Calculated properties

At the r2SCAN level, FeGa (P4/mmm) shows an atomic volume of 12.9 Å^3/atom. When FeGa (R-3m) is measured, the volume is 13.33 Å³/atom (diffraction). According to r2SCAN, SmCoGa4 (Cmcm) has an atomic volume of 17.1 Å^3/atom. Experiment gives it a volume of 17.32 Å³/atom (293 K, diffraction). At the HSE06 level, NbV<sub>3</sub>O<sub>8</sub> (Cm) shows an atomic volume of 12.1 Å^3/atom. According to r2SCAN+U+rVV10, CuMn<sub>2</sub>O<sub>5</sub> (C2/c) has an atomic volume of 9.6 Å^3/atom. At the r2SCAN level, Gd<sub>3</sub>In (Pm-3m) shows an atomic volume of 29.2 Å^3/atom. At the r2SCAN level, PrHgTl (P-62m) shows an atomic volume of 27.6 Å^3/atom. At the r2SCAN+rVV10 level, La<sub>5</sub>Sb<sub>4</sub>Te (Immm) shows an atomic volume of 34.6 Å^3/atom. At the r2SCAN+rVV10 level, Cu<sub>2</sub>CdSnSeS<sub>3</sub> (Cm) shows an atomic volume of 21.7 Å^3/atom. According to r2SCAN+U, orthorhombic CuNb<sub>2</sub>O<sub>6</sub> has an atomic volume of 11.3 Å^3/atom. Experiment gives it a volume of 11.26 Å³/atom (diffraction). According to r2SCAN+rVV10, Zn<sub>2</sub>TaN<sub>3</sub> (Cmc2<sub>1</sub>) has an atomic volume of 12.5 Å^3/atom. At the r2SCAN level, Co6Si2B (P-62m) (no spin) shows an atomic volume of 9.7 Å^3/atom. According to r2SCAN+rVV10, (C<sub>6</sub>H<sub>13</sub>N<sub>2</sub>)(H<sub>2</sub>AsO<sub>4</sub>)·H<sub>2</sub>O (P-1) has an atomic volume of 8.0 Å^3/atom. Measurements on (C6H13N2)(H2AsO4)·H2O (P-1) find a volume of 8.40 Å³/atom (120 K, diffraction). According to HSE06, CdGe<sub>2</sub>O<sub>5</sub> (P-1) has an atomic volume of 11.3 Å^3/atom. According to r2SCAN+U, NdCu3Ga4O12 (Im-3) has an atomic volume of 9.8 Å^3/atom. At the r2SCAN level, Mg<sub>2</sub>NbN<sub>3</sub> (C2/c) shows an atomic volume of 10.4 Å^3/atom. At the r2SCAN level, CdBeSe<sub>2</sub> (I-42d) shows an atomic volume of 22.2 Å^3/atom. At the r2SCAN level, Ag<sub>3</sub>O<sub>4</sub> (P2<sub>1</sub>/c) shows an atomic volume of 13.1 Å^3/atom. In experiments on Ag3O4 (P21/c), the volume is 12.84 Å³/atom (diffraction). At the r2SCAN level, CaNbB<sub>4</sub> (Pbam) shows an atomic volume of 11.1 Å^3/atom. At the r2SCAN+rVV10 level, Hf<sub>2</sub>AsTe<sub>2</sub> (R-3m) shows an atomic volume of 25.8 Å^3/atom. At the r2SCAN level, HgSn<sub>3</sub>SbP (P2<sub>1</sub>/m) shows an atomic volume of 27.9 Å^3/atom. At the HSE06 level, La<sub>2</sub>BiO<sub>5</sub> (P2<sub>1</sub>/c) shows an atomic volume of 16.1 Å^3/atom. At the r2SCAN level, Mn<sub>2</sub>RhTi<sub>2</sub>S<sub>8</sub> (C2/m) shows an atomic volume of 18.2 Å^3/atom. At the r2SCAN level, CuAl2-type Mn<sub>2</sub>B shows an atomic volume of 9.2 Å^3/atom. Measurements on it find a volume of 9.29 Å³/atom (diffraction). According to r2SCAN+rVV10, AgZn2F5 (Cmcm) has an atomic volume of 12.6 Å^3/atom.